Cu2Ba (P6/mmm, #191) by r²SCAN -> volume 24.5 Å³/atom
HS2O3Cl3 (P-1, #2) by r2SCAN+D4 -> volume 18.0 Å³/atom
IrRbSe2 (R-3m, #166) by GGA-PBE -> volume 24.6 Å³/atom
FeTiO3 (P1) by r2SCAN+U -> volume 10.6 Å³/atom [measured: FeTiO3 (R-3): volume = 10.53 Å³/atom (diffraction)]
Bi2YNaCs2 (Ibam, #72) by GGA-PBE -> volume 45.0 Å³/atom
Bi3Ca (Fm-3m, #225) by r²SCAN -> volume 31.6 Å³/atom
WTaC2 (P6_3/mmc, #194) by r²SCAN -> volume 11.0 Å³/atom
IrV2Si (Ama2, #40) by r²SCAN -> volume 13.0 Å³/atom
ZnGdSi (P6_3/mmc, #194) by r²SCAN -> volume 20.0 Å³/atom
HfCuNS (P4/nmm, #129) by r²SCAN -> volume 14.3 Å³/atom
NiTlBr3 (P6_3/mmc, #194) by r2SCAN+rVV10 -> volume 26.3 Å³/atom
Si4As2O11 (Cm, #8) by r2SCAN+rVV10 -> volume 15.6 Å³/atom
K4Rb2S3 (C2/m, #12) by r²SCAN -> volume 35.6 Å³/atom
Na2Si2O5 (Ccc2, #37) by r²SCAN -> volume 13.7 Å³/atom [measured: Na2Si2O5 (P21/c): volume = 13.64 Å³/atom (diffraction)]
PdF2 (P-1, #2) by r²SCAN -> volume 15.3 Å³/atom [measured: PdF2 (P42/mnm): volume = 13.64 Å³/atom (diffraction)]
lanarkite-type MoPb2O5 by r2SCAN+U -> volume 17.5 Å³/atom [measured: volume = 16.98 Å³/atom (diffraction)]
LiLaSi (P63/mmc) by r²SCAN -> volume 23.4 Å³/atom
CoNiBi4O8 (Pba2, #32) by r2SCAN+U -> volume 16.0 Å³/atom
Ca3Sc5N7 (R3m) by r²SCAN -> volume 13.5 Å³/atom
GaSrGeH (P3m1, #156) by GGA-PBE -> volume 19.6 Å³/atom
InYTe2 (R-3m, #166) by r2SCAN+rVV10 -> volume 33.3 Å³/atom
TaLuO4 (P2_1, #4) by HSE -> volume 11.6 Å³/atom [measured: TaLuO4 (P2/c): volume = 11.92 Å³/atom (diffraction)]
PaCsS3 (P6_3/mmc, #194) by r2SCAN+rVV10 -> volume 32.8 Å³/atom
BiSbTe3 (R3m) by r2SCAN+rVV10 -> volume 34.0 Å³/atom